{"formula": "CdGaAsO", "sg": "P63mc", "xc": "r²SCAN+rVV10", "volume per atom [Å³ per atom]": 17.7}
{"formula": "Ba2CuCoN2", "sg": "Cmcm", "xc": "r2SCAN meta-GGA", "calculated density [g/cm3]": 5.59, "formation energy with respect to competing phases [meV per atom]": 21, "E_coh [eV per atom]": 4.21, "DOS(EF) [per eV per atom]": 0.04}
{"formula": "intermetallic Hf5Zn4", "sg": "I4/mmm", "case": "(109) surface plane", "xc": "r2SCAN meta-GGA", "surface energy σ [J m⁻²]": 1.93}
{"formula": "Tl2Sb2SeS3", "sg": "P-1", "xc": "r2SCAN meta-GGA", "net magnetic moment μ [μB per atom]": 0.00}
{"formula": "LiBeAl2Sb3", "sg": "P63", "xc": "r2SCAN meta-GGA", "heat of formation [eV per atom]": -0.27}
{"formula": "zinc silicate", "sg": "Fddd", "xc": "HSE06 hybrid DFT", "computed Eg^dir [eV]": 4.59, "expt.": "Zn2SiO4 (willemite, R-3): band gap 5.4 eV"}
{"formula": "intermetallic SrTiCu", "sg": "P4/nmm", "xc": "r2SCAN meta-GGA", "calculated density [g/cm3]": 4.21, "formation energy with respect to competing phases [meV per atom]": 249, "E_coh [eV per atom]": 3.30, "DOS(EF) [per eV per atom]": 0.75}
{"formula": "cupric oxide", "sg": "R-3c", "xc": "r²SCAN+U", "calculated density [g/cm3]": 5.14, "formation energy with respect to competing phases [meV per atom]": 66, "expt.": "CuO (tenorite, C2/c): density 6.4 g/cm³"}
{"formula": "Cu15Fe3Sc16Ti2O37N2", "sg": "P-62m", "xc": "r²SCAN+U", "remark": "the magnetic order is undecided", "net magnetic moment μ [μB per atom]": 0.07}
{"formula": "MgVMo3N6", "sg": "P-6c2", "xc": "r2SCAN meta-GGA", "calculated density [g/cm3]": 6.72, "formation energy with respect to competing phases [meV per atom]": 1, "E_coh [eV per atom]": 5.60, "DOS(EF) [per eV per atom]": 0.06}
{"formula": "bismuth zirconium oxide (Bi2ZrO5)", "sg": "R-3m", "xc": "r²SCAN+rVV10", "computed Eg^dir [eV]": 1.95}
{"formula": "ZnTiN2", "sg": "Pmc21", "xc": "r2SCAN meta-GGA", "calculated density [g/cm3]": 4.91, "formation energy with respect to competing phases [meV per atom]": -52, "E_coh [eV per atom]": 4.99}
{"formula": "MgSc2S4", "sg": "C2/m", "case": "no spin", "xc": "r²SCAN+rVV10", "calculated density [g/cm3]": 2.83, "E_coh [eV per atom]": 5.28}
{"formula": "cesium copper gold fluoride (Cs2Cu3AuF11)", "sg": "P1", "xc": "r²SCAN+U", "calculated density [g/cm3]": 4.93}
{"formula": "chromium tungsten nitride (Cr2WN3)", "sg": "P6_3/mmc", "xc": "r2SCAN meta-GGA", "heat of formation [eV per atom]": -0.69}
{"formula": "Ag2Be2SnS5", "sg": "P21/c", "xc": "r²SCAN+rVV10", "net magnetic moment μ [μB per atom]": 0.00}
{"formula": "barium titanium iridium oxide (Ba4TiIr2O12)", "sg": "R-3m", "xc": "PBE0", "computed Eg^dir [eV]": 2.67, "calculated density [g/cm3]": 7.56, "formation energy with respect to competing phases [meV per atom]": 3}
{"formula": "Rh3SbTe5", "sg": "P6_3/mmc", "xc": "r²SCAN+rVV10", "heat of formation [eV per atom]": -0.20}
{"formula": "dicobalt boride", "sg": "P6_222", "xc": "r2SCAN meta-GGA", "maximum atomic magnetic moment μ_max [μB]": 1.47, "saturation magnetisation μ_0M_s [T]": 1.23, "unsigned degree of spin polarisation at EF [%]": 72, "ferromagnetic stabilization energy relative to the lowest competing magnetic order [meV per magnetic atom]": 65, "expt.": "Co2B (I4/mcm): saturation moment per atom 0.5222 μB (single crystal, easy-axis spontaneous magnetization from Arrott-Belov plots); Co2B (tetragonal I4/mcm): ordered moment 0.76 μB (for Co, magnetization)"}
{"formula": "Ti3ZnC2 MAX phase", "xc": "GGA-PBEsol", "calculated density [g/cm3]": 5.25, "formation energy with respect to competing phases [meV per atom]": 30, "DOS(EF) [per eV per atom]": 0.41}
{"formula": "Cs5BaMg6Mn6Bi12", "sg": "Pmm2", "xc": "r2SCAN meta-GGA", "volume per atom [Å³ per atom]": 34.1}
{"formula": "rubidium scandium chloride (RbScCl3)", "sg": "P6_3/mmc", "xc": "HSEsol", "maximum atomic magnetic moment μ_max [μB]": 0.43, "saturation magnetisation μ_0M_s [T]": 0.00}
{"formula": "intermetallic Nb2Mn3Be", "sg": "P6_3/mmc", "xc": "r2SCAN meta-GGA", "net magnetic moment μ [μB per atom]": 0.00}
{"formula": "Ni6Si2B", "sg": "P-62m", "case": "(21-31) surface plane, spin polarization neglected", "xc": "r2SCAN meta-GGA", "surface energy σ [J m⁻²]": 2.30}